First-principles data

HSEsol gives AlOCl [Pmmn] a theoretical E_g of 7.37 eV. an optimally tuned hybrid with spin-orbit coupling gives rubidium copper titanium sulfide (Rb2Cu2TiS4) [P4_2/mcm, no. 132] (based on the r2SCAN crystal structure) a theoretical E_g of 3.21 eV. Experimentally, it has a band gap of 2.19 eV (optical absorption). r²SCAN+rVV10 gives cristobalite-type BPO4 [I-4] an a of 4.305 Å and a c-axis length of 6.655 Å. Experiment gives it a = 4.345, c = 6.641 Å (powder, 295 K, X-ray diffraction). r²SCAN gives blue bronze K3Mo10O30 a cell volume per atom of 14.2 Å3/atom. As measured, it has a volume of 14.08 Å³/atom (diffraction). revPBE predicts that barium gadolinium niobium oxide (Ba2GdNbO6) [I4/m, no. 87] has a ΔE_f of -2.90 eV atom⁻¹. optB88-vdW predicts that Tl3CuNb2Se12 [P21/c] has an a of 9.617 Å, a b-axis lattice constant of 13.394 Å, a c-axis length of 17.133 Å and a ∠(a, c) of 117.66 degrees. vdW-DF2 predicts that cesium magnesium tin selenide (Cs2MgSn3Se8) [P2_12_12_1, no. 19] has a theoretical direct gap E_g^dir of 0.83 eV. In the lab, it shows a band gap of 1.92 eV (orthorhombic). PBE0 gives tetragonal Pb3O4 (based on the r2SCAN crystal structure) a theoretical E_g of 2.77 eV. As measured, it has a band gap of 2.25 eV (red lead). rev-vdW-DF2 gives ErPO4 [I41/amd] a cell volume per atom of 11.7 Å3/atom. When it is measured, the volume is 11.73 Å³/atom (diffraction). LAK gives CaTi2O4-type MgCr2O4 a cell volume per atom of 9.6 Å3/atom. Measurements on MgCr2O4 (Fd-3m) find a volume of 10.33 Å³/atom (diffraction). optB88-vdW predicts that B1 KF has a zone-center TO phonon frequency of 197 cm-1. Experimentally, it has a zone-centre TO phonon of 190 cm⁻¹ (cubic). revPBE gives C [Fd-3m] an electronic dielectric constant of 5.89. As measured, it has an electronic permittivity of 5.9 (diamond).